First-principles data

Within SevenNet-0+D3(BJ) (machine-learned potential), Ba3ZrTi2O9 (space group Cmm2) is found to have a volume of 13.8 Å³ per atom.
rhombohedral MgGeSn$_{2}$O$_{6}$ (space group R3, rhombohedral) was studied in PBE, where its volume equals 12.6 Å³ per atom.
Within r²SCAN, orthorhombic Si$_{2}$CGe (space group Pmm2, orthorhombic) ([100]–[001] shear strain: +2.25%) is found to have a density of states within about 0.2 eV of the Fermi level of 0.103 states/eV per atom.
Within PBE+D3(BJ), trigonal TiSn$_{2}$S$_{6}$ (space group P$\bar{3}$m1, trigonal) (-1.6% (0001) biaxial strain) is found to have a volume of 20.7 Å³ per atom.
Within PBEsol, orthorhombic Ag$_{2}$NiSn (space group Pmm2, orthorhombic) (ε$_{biax}$ = +4.5% in the (001) plane, all other strains zero) is found to have a calculated band gap of 0.00 eV.
orthorhombic zinc metastannate (space group Pnma, orthorhombic) was studied in PBEsol, where its formation energy equals -1.59 eV per atom.
Within WC, rutile titania (+0.75% (001) biaxial strain) is found to have a volume of 10.4 Å³ per atom. As measured, unstrained TiO2 (P42/mnm) has a volume of 10.39 Å³/atom (300 K, diffraction).
Sr2ZrSnO6 (space group I4/m) was studied in SevenNet-l3i5 (machine-learned potential), where its volume equals 14.1 Å³ per atom.
hexagonal dinickel germanide (space group P6$_{3}$/mmc, hexagonal) (under 1.5 GPa pressure) was studied in r²SCAN, where its density of states within about 0.2 eV of the Fermi level equals 0.582 states/eV per atom.
orthorhombic In$_{3}$Ga$_{2}$P$_{4}$As (space group Imm2, orthorhombic) was studied in PBEsol, where its lattice constant a equals 4.049 Å, its lattice constant b equals 4.060 Å, its lattice constant c equals 28.84 Å, its density equals 4.782 g/cm³ and its mean distance to the nearest neighbour equals 2.456 Å.
trigonal diantimony trioxide (space group P$\bar{3}$m1, trigonal) was studied in SevenNet-0 (machine-learned potential), where its volume equals 14.4 Å³ per atom. In experiments on Sb2O3 (Fd-3m), the volume is 17.34 Å³/atom (diffraction).
rhombohedral ordered In$_{0.5}$Al$_{0.5}$Sb (space group R3m, rhombohedral) (-0.75% (0001) biaxial strain) was studied in HSE06@PBE, where its calculated band gap equals 1.09 eV.
rock-salt lead(II) selenide (-1% (111) biaxial strain) was studied in PBE (remark: without LO-TO splitting), where its highest zone-center phonon frequency equals 41 cm⁻¹. Experiment gives unstrained PbSe (NaCl type, Fm-3m) a zone-centre TO phonon of 44 cm⁻¹ (77 K).
ZrSi7C8 (space group Pm) was studied in PET-OMAD-S (machine-learned potential) (remark: without LO-TO splitting), where its highest zone-center phonon frequency equals 884 cm⁻¹.
Within PBEsol, CdIn2S4 (space group Fmm2) is found to have an energy relative to the I-4 order of 1.698 meV/atom.
Within PET-OMAD-S (machine-learned potential), PbCdH4 (space group P4/mmm, tetragonal) (pressure: 6 GPa) is found to have a volume of 11.0 Å³ per atom.
Fe5Co2MnNi2 (space group P4/mmm) (-3% uniaxial strain along [100]) was studied in MEAM (force field), where its volume equals 11.6 Å³ per atom.
fluorite-type strontium fluoride was studied in PBE, where its lowest optical phonon at the zone centre (negative if imaginary) equals 196.4 cm⁻¹, its mean electronic relative permittivity equals 2.217, its long-wavelength refractive index (mean over directions) equals 1.489 and its birefringence (extraordinary less ordinary index) equals 0.000. In the lab, SrF2 (Fm-3m) shows an electronic permittivity of 2.08 (fluorite) and a refractive index of 1.429 (at 2000 nm).
Within PBE+D3(BJ), monoclinic CdAsTe$_{3}$ (space group C2/m, monoclinic) (same cell size and shape as CdPTe$_{3}$) is found to have a mean distance to the nearest neighbour of 2.654 Å and a mean distance from the As site to its 4 nearest neighbours of 2.568 Å.
Within r²SCAN, hexagonal NbMo$_{2}$N$_{3}$ (space group P$\bar{6}$m2, hexagonal) (-1% (10$\bar{1}$0) biaxial strain) is found to have a lattice constant c of 17.02 Å, a density of 8.906 g/cm³, a mean distance to the nearest neighbour of 2.178 Å, a shortest distance from Nb to its first shell of neighbours of 2.207 Å, a longest distance from Nb to its first shell of neighbours of 2.214 Å and a strain normal to the (10-10) plane of 0.886 %.
Ag3Sn (space group Pm-3m) (on the lattice of Pt3Sn) was studied in PBE, where its calculated band gap equals 0.00 eV. In experiments on unstrained Ag3Sn (Pmmn), the band gap is 0 eV (a metal, no gap).
Within PBEsol, hexagonal ordered Ge$_{1.5}$Si$_{1.5}$N$_{4}$ (space group P$\bar{6}$, hexagonal) (+1% (0001) biaxial strain) is found to have a lattice constant a of 7.912 Å, a lattice constant c of 2.982 Å, a density of 4.255 g/cm³, a mean distance to the nearest neighbour of 1.774 Å, a shortest distance from Ge to its first shell of neighbours of 1.827 Å and a longest distance from Ge to its first shell of neighbours of 1.867 Å.
rhombohedral LaYAl$_{2}$O$_{6}$ (space group R32, rhombohedral) (under uniaxial strain of +3.6% in the [11$\bar{2}$0] direction) was studied in PBEsol (remark: doubtful: two programs disagree under PBEsol), where its mean electron effective mass equals 1.24 electron masses.
Within GW (G0W0 from PBE), orthorhombic MgCdSSe (space group Pmm2, orthorhombic) is found to have a calculated band gap of 2.79 eV.
Within PBEsol, cinnabar (mercuric sulfide) is found to have an elastic constant C33 of 55.76 GPa, an elastic constant C44 of 21.53 GPa, a Poisson's ratio (Hill average) of 0.210, a longitudinal speed of sound in a polycrystal of 2.305 km/s, a transverse speed of sound in a polycrystal of 1.396 km/s and an elastic Debye temperature of 161.2 K. In the lab, it shows a C33 of 48.6 GPa (α (cinnabar)), a C44 of 21.4 GPa (cinnabar, single crystal), a longitudinal speed of sound of 2.4 km/s (cinnabar) and a transverse speed of sound of 1.27 km/s (cinnabar). In the lab, HgS (phase not stated) shows a Debye temperature of 152 K (calorimetric, extrapolated to 0 K).
tetragonal CsRbAg$_{2}$F$_{6}$ (space group I422, tetragonal) was studied in MACE-MPA-0 (machine-learned potential), where its volume equals 18.1 Å³ per atom.
tetragonal BaCaRu$_{2}$O$_{6}$ (space group I$\bar{4}$2m, tetragonal) was studied in PBEsol, where its volume equals 12.0 Å³ per atom.
Within LDA, Na2CaH2Cl2 (space group P4/mmm) is found to have a formation energy of -1.32 eV per atom.
Within LDA, orthorhombic SnSiO$_{3}$ (space group Amm2, orthorhombic) is found to have a hole mass (harmonic mean over directions) of 1.066 m_e.
Within PBEsol, tetragonal Ba$_{2}$ZrSnO$_{6}$ (space group P4/mmm, tetragonal) (remark: without LO-TO splitting) is found to have a highest zone-center phonon frequency of 751 cm⁻¹.
cubic Fe$_{7}$Pd (space group Im$\bar{3}$m, cubic) was studied in PBE (remark: doubtful: it includes the strain energy of another functional's geometry), where its formation energy equals 0.13 eV per atom.
NaGaTe2 (space group I-42d) was studied in GLLB-SC, where its mean electron effective mass equals 0.30 electron masses.